First-principles data

LiPd [R-3m] by phonons alone in r²SCAN, at 300 K → mean free path of electrons at 300 K in r2SCAN 40.5 nm
Hf2Ta3Pd [P4/mmm] by DFT (r2SCAN) → net magnetic moment 0.0 μB/atom
ordered AlSb0.5As0.5 [R3m] by hybrid DFT (HSE06) → computed band gap 1.1 eV
CaLa3H8 [Pm-3m] by DFT (PBEsol) → ratio of the highest to the lowest resistivity by direction 1.00, phonon-limited resistivity at 300 K along the best direction 25.83 μΩ cm, resistivity at 300 K of a square wire 8 nm wide 48.6 μΩ cm, Drude lifetime of the electrons at 300 K 15.6 fs, plasma energy in PBEsol 3.48 eV, phonon-limited resistivity at 77 K by Ziman's formula 4.41 μΩ cm
calcite-type GaBO3 [R-3c] by hybrid DFT (HSE06) (remark: without LO-TO splitting) → highest zone-center phonon frequency 1270 cm-1
ZrCuSi2 [P4/nmm] by linear response in r²SCAN → electron-phonon coupling λ 0.38
Hf3HgN [Cmcm] by r²SCAN+rVV10 → spin polarisation of the current, negative for the minority spin 0.0 %, root-mean-square Fermi velocity 4.25 10⁵ m/s, lowest plasma frequency of any direction 2.47 eV, resistivity times mean free path 16.0 10⁻¹⁶ Ω m², resistivity times mean free path, along the best axis 9.1 10⁻¹⁶ Ω m², resistivity times mean free path, along the worst axis 34.9 10⁻¹⁶ Ω m²
MgRh4Al3 [Im-3m] by DFT (PBEsol) → phonon-limited resistivity at 300 K along the best direction 2.97 μΩ cm, ratio of the highest to the lowest resistivity by direction 1.00, phonon-limited resistivity at 77 K by Ziman's formula 0.33 μΩ cm, rise of the phonon-limited resistivity with temperature at 300 K 0.39 % per K, Drude lifetime of the electrons at 300 K 68.9 fs, plasma energy in PBEsol 4.89 eV
ZrTiB2C [R3m] by DFT (r2SCAN) → density 5.57 g/cm³, energy above competing phases 75 meV/atom, cohesive energy 7.07 eV/atom, states at Fermi level 0.10 per eV per atom
CuTe [F-43m], compare: structure by DFT-LDA → volume in LDA 23.42 Å³ per atom, formation energy in LDA 0.024 eV per atom; vs measured: CuTe (Pmmn): volume 21.37 Å³/atom (diffraction), formation enthalpy -23.19 kJ/mol (powder, 298 K, high-speed emf)
LiHgSI [Pna21] by r²SCAN+rVV10 → net magnetic moment 0.0 μB/atom
BaAgCuS2 [I-4m2] by r²SCAN, of the electrons alone, at long wavelengths → refractive index 2.714, birefringence 0.069
Mg2Pt4Si [I4/mmm], compare: mixture by BEEF-vdW → formation energy in BEEF-vdW -0.727 eV per atom, spread of the formation energy over BEEF-vdW's ensemble 0.074 eV per atom, spread of the energy above the mixture of its competing phases 10 meV per atom, share of the ensemble in which it lies below the mixture of its competing phases 0.0 %
As4S [Pmma] by r²SCAN+rVV10 → computed band gap 0.8 eV
cubic Y2O3, temperature: 300 by Boltzmann equation in r²SCAN → mean lattice thermal conductivity in r2SCAN at 300 K 13.2 W/(m K), lattice thermal conductivity in its worst direction at 300 K by the Boltzmann equation in r2SCAN 13.19 W/(m K), ratio of the best direction's lattice thermal conductivity to the worst's at 300 K by the Boltzmann equation in r2SCAN 1.00, mean width of the phonons, as a share of their frequency, at 300 K by the Boltzmann equation in r2SCAN 1.3 %, share of the lattice thermal conductivity that is tunnelling between modes at 300 K by the Boltzmann equation in r2SCAN 7 %; vs measured: thermal conductivity 14 W/(m K) (cubic, polycrystal, 300 K)
La2W3O12 [Pbcn] by hybrid DFT (HSE06) → computed least direct gap 6.25 eV